Q: What does PBE+D3(BJ) give for Sc₂Sb₂Te₃ (space group No. 166)?
A: The V/N is 28.0 Å3/atom.

Task: estimate the PBE+D3 result for LuF3 (space group P-3m1) (at 4 GPa).
Answer: V/N 13.6 Å3/atom

Q: What does MACE-MPA-0+D3(BJ) (machine-learned potential) give for Pb₃Zr₂TiO₉ (space group No. 6)?
A: The V/N is 14.3 Å3/atom.

In the lab, Co (P63/mmc) shows a volume of 11.08 Å³/atom (diffraction).
Q: What does EAM (force field) give for alpha-Co (space group No. 194)?
A: The V/N is 11.1 Å3/atom.

Q: What does PET-OMat-S (machine-learned potential) give for NbMoN₂ (space group No. 164) ((0001) biaxial strain, ε = +0.8%)?
A: The V/N is 10.7 Å3/atom.

Experiment gives GaSe (P63mc) a volume of 24.41 Å³/atom (diffraction).
Task: estimate the PBE+D3(BJ) result for δ-GaSe (space group No. 186).
Answer: V/N 24.5 Å3/atom

Q: What does DFT (PBEsol) give for InGa₂As₃ (space group No. 186)?
A: The V/N is 24.5 Å3/atom.

Q: What does DFT (PBEsol) give for PbCdGeS₄ (space group No. 82) ((001) biaxial strain, ε = +1.2%)?
A: The V/N is 27.2 Å3/atom.

Q: What does DFT (r2SCAN) give for Zr3Al3C5 (space group P63/mmc) (at 3 GPa)?
A: The V/N is 12.0 Å3/atom.

In the lab, FeNi (P4/mmm) shows a volume of 11.49 Å³/atom (diffraction).
Q: What does MACE-MPA-0 (machine-learned potential) give for FeNi (space group No. 221)?
A: The V/N is 11.7 Å3/atom.

Q: What does SevenNet-0 (machine-learned potential) give for Pb₂ZrSnO₆ (space group No. 25) (+0.75% [100] uniaxial strain)?
A: The V/N is 14.8 Å3/atom.

Task: estimate the DFT (LDA) result for GePN₃ (space group No. 38).
Answer: V/N 11.8 Å3/atom